DFT results

Formula; Symmetry; Case; Method; Result; expt.
zinc nickel oxide (ZnNi₂O₄); I4₁/amd, No. 141; -; r²SCAN+U; volume per atom 9.9 Å³ per atom; -
SiOCl₂; P1̄, No. 2; -; r²SCAN+D4; "crystal density 2.08 g/cm³; energy relative to the most stable decomposition products 15 meV atom⁻¹"; -
tetragonal LaVO₄; I4₁/amd, No. 141; temperature: 1200; PET-MAD corrected by r²SCAN; "mean CLTE, 300 K to 1200 K (MD, DFT-corrected potential) 5.8 ppm/K; max-to-min spread Δα of the lattice-parameter expansion coefficients between 300 and 1200 K in MD simulations using a DFT-corrected interatomic potential 7.2 ppm/K; abs(mean α_L) over 300–1200 K 5.8 ppm/K"; -
intermetallic PdBi₂; Pa3̄, No. 205; compare: structure; PBEsol; "PBEsol equilibrium volume 25.19 Å³ per atom; formation energy calculated with the PBEsol functional -0.219 eV per atom"; PdBi2 (I4/mmm): volume = 24.46 Å³/atom (diffraction)